Crystal; Symmetry; Case; lab value; Theory; Remark; Result
Sc2InAlN4; P3m1, #156; -; -; SevenNet-l3i5 (machine-learned potential); -; lowest optical phonon at the zone centre (negative if imaginary) 77.26 cm⁻¹
Cd3Pt4Al; I4/mmm; -; -; GGA-PBEsol; without LO-TO splitting; top optical phonon 253 cm⁻¹
NiF3; Pm-3m, #221; fixed TiF3 cell; -; GGA-PBEsol; doubtful; net moment 0.36 μB per atom
TiNi5; Cmmm; -; -; HISS; -; calculated band gap 0.00 eV
WRu5; P-62m; -; -; r2SCAN meta-GGA; -; density of states within about 0.2 eV of the Fermi level 0.743 states/eV per atom
SrNiCuSi; R3m, #160; -; -; r2SCAN meta-GGA; -; energy of formation -0.41 eV per atom
Pb3Sc4O9; R-3, #148; -; -; GGA-PBEsol; -; "lowest optical phonon at the zone centre (negative if imaginary) -132.0 cm⁻¹; mean electronic relative permittivity 6.625; long-wavelength refractive index (mean over directions) 2.574; birefringence (extraordinary less ordinary index) 0.007"
Ga4PBiSb2; R3m, #160; -; -; PET-MAD-S 1.6 (machine-learned potential); -; lowest optical phonon at the zone centre (negative if imaginary) 38.80 cm⁻¹
ScPtZn; P-62m, #189; -; -; PET-MAD-S 1.6 (machine-learned potential); -; "shear modulus (Hill average) 29.77 GPa; Young's modulus (Hill average) 82.43 GPa; elastic constant C11 173.3 GPa; elastic constant C12 107.5 GPa; elastic constant C13 110.4 GPa; elastic constant C33 113.7 GPa"
Hg2GeTe4; I-4, #82; -; band gap 0.4 eV (polycrystal, Goldsmid-Sharp estimate from the measured Seebeck maximum); HSE06 hybrid DFT; -; calculated band gap 0.83 eV
SrTlGaP2; C2/m; -; -; HSE06 hybrid DFT; -; calculated band gap 0.36 eV
Ta2Mo; P-3m1, #164; -; -; r2SCAN meta-GGA; -; resistivity times mean free path, ρλ (along c) 7.216 10⁻¹⁶ Ω m²
Te2AsPI2; Pm; -; -; HSE06+D3; -; calculated band gap 1.22 eV
Pd3MgCu2; P-3m1; -; -; GGA-PBEsol; without LO-TO splitting; top optical phonon 323 cm⁻¹
Cu2HgSnS4; I-42m, #121; uniaxial strain ∥ [110]: +1%; -; PET-OMat-S (machine-learned potential); -; lowest optical phonon at the zone centre (negative if imaginary) 43.34 cm⁻¹
In4BSb5; R3m, #160; -; -; SCAN+rVV10; -; calculated band gap 0.00 eV
Hg2TiSe2S2; Fmm2, #42; -; -; PET-OMat-S (machine-learned potential); -; lowest optical phonon at the zone centre (negative if imaginary) 23.86 cm⁻¹
RbAlTe2; C2/c, #15; -; -; mBEEF; doubtful: it relaxed to a cell whose proportions differ from the given one's by over 8%; hole mass (harmonic mean over directions) 1.188 m_e
Ta2Ru; Fmmm; -; -; GGA-PBEsol; -; volume 16.2 Å³ per atom
SiC; P4_2/mnm, #136; +0.8% equibiaxial strain in (001); unstrained SiC (R3m): volume 10.33 Å³/atom (diffraction); SCAN; -; volume 10.9 Å³ per atom
ε-TiO; -; (0001) in-plane biaxial strain of +4.5%, no out-of-plane cell relaxation; -; HSE12; -; "density of states within about 0.2 eV of the Fermi level 0.071 states/eV per atom; energy relative to the unstrained cell 68.58 meV/atom; mean in-plane stress, positive in tension 22.07 GPa"
ZnHg6Te7; R3m, #160; -; -; HISS; -; "calculated smallest direct gap 0.444 eV; hole mass (harmonic mean over directions) 0.085 m_e"
HgNi; Pm-3m, #221; -1.5% equibiaxial strain in (001); -; GGA-PBEsol; -; calculated band gap 0.00 eV
Na2MgSnSe4; I-4, #82; -; -; PET-OMAD-S (machine-learned potential); doubtful: it relaxed to a cell whose proportions differ from the given one's by over 8%; lowest optical phonon at the zone centre (negative if imaginary) 58.19 cm⁻¹
KBC; P6_3/mmc, #194; -; -; AM05; -; volume 11.6 Å³ per atom
CaAg2Sn3; P6/mmm; -; -; HSEsol; -; lowest optical phonon at the zone centre (negative if imaginary) -25.74 cm⁻¹
KTlSeS; Ima2, #46; uniaxial strain ∥ [010]: +0.75%; -; r2SCAN meta-GGA; without LO-TO splitting; top optical phonon 272 cm⁻¹
OsPt5; Cmmm, #65; -; -; mBEEF; -; energy of formation 0.08 eV per atom
GaAl2N3; Immm, #71; -; -; r2SCAN meta-GGA; -; volume 8.6 Å³ per atom
ordered GaP0.75As0.25; R-3m, #166; -; GaP0.75As0.25 (alloy, F-43m): band gap 2.12 eV (300 K, indirect, single-crystal epitaxial film, optical measurement); SCAN+rVV10; -; calculated band gap 0.00 eV
KAgZnS2; P2/c, #13; fixed KAgCdS2 cell; -; mTASK; -; calculated smallest direct gap 4.510 eV
Hf2B; R3m, #160; -; -; GGA-PBEsol; without LO-TO splitting; top optical phonon 802 cm⁻¹